{"compound": "Mg6SiSnGe", "space_group": "Imm2, orthorhombic", "method": "hybrid DFT (HSE06)", "remark": "doubtful: the step to a band edge, which was taken from another method's bands, may not hold here", "computed band gap [eV]": 0.52}
{"compound": "MnI2", "space_group": "P-3m1", "system": "sheet, 3 layers", "method": "DFT (LDA)", "remark": "not the ground state", "computed band gap [eV]": 0.71, "lab value": "MnI2 (P-3m1): band gap = 4.4 eV (film, 1 layer, scanning tunnelling microscopy and spectroscopy)"}
{"compound": "SnSi5", "space_group": "P3m1, trigonal", "system": "(11-20) surface plane, d_slab = 4.0 Å, hydrogen termination", "method": "HSEsol", "computed band gap [eV]": 2.74}
{"compound": "rutile hafnium oxide", "system": "(100) surface plane, 4.8 Å thick film", "method": "HSE06@PBE", "computed band gap [eV]": 6.00, "lab value": "bulk HfO2 (phase not stated): band gap = 5.65 eV (300 K)"}
{"compound": "In3P2As", "space_group": "Imm2, orthorhombic", "method": "DFT (LDA)", "computed band gap [eV]": 0.24}
{"compound": "Li2TaNbO6", "space_group": "C2, monoclinic", "method": "DFT (r2SCAN)", "computed band gap [eV]": 4.19}
{"compound": "PbSnO2", "space_group": "P4mm, tetragonal", "system": "two-dimensional structure, 1-layer", "method": "rev-vdW-DF2", "computed band gap [eV]": 2.41}
{"compound": "GaAlN2", "space_group": "P3m1, trigonal", "method": "HSE06@PBE", "computed band gap [eV]": 4.10}
{"compound": "rock salt zinc oxide", "space_group": "Fm-3m, cubic", "system": "(001) surface plane, 10.8 Å thick film", "method": "HSE06@PBE", "computed band gap [eV]": 2.34, "lab value": "bulk ZnO (hexagonal): band gap = 3.2 eV (300 K, direct)"}
{"compound": "YInTeSe", "space_group": "R3m, rhombohedral", "system": "(11-20) surface plane, 4.2 Å thick film", "method": "hybrid DFT (HSE06)", "computed band gap [eV]": 2.33}
{"compound": "indium nitride", "system": "(10-10)-oriented film, t ≈ 12 Å, outermost In atoms replaced with Ga", "method": "HSE06@PBE", "computed band gap [eV]": 0.89}
{"compound": "IrCo", "space_group": "C2/m, monoclinic", "system": "(001) surface plane, 4.3 Å thick film", "method": "RPBE", "computed band gap [eV]": 0.00}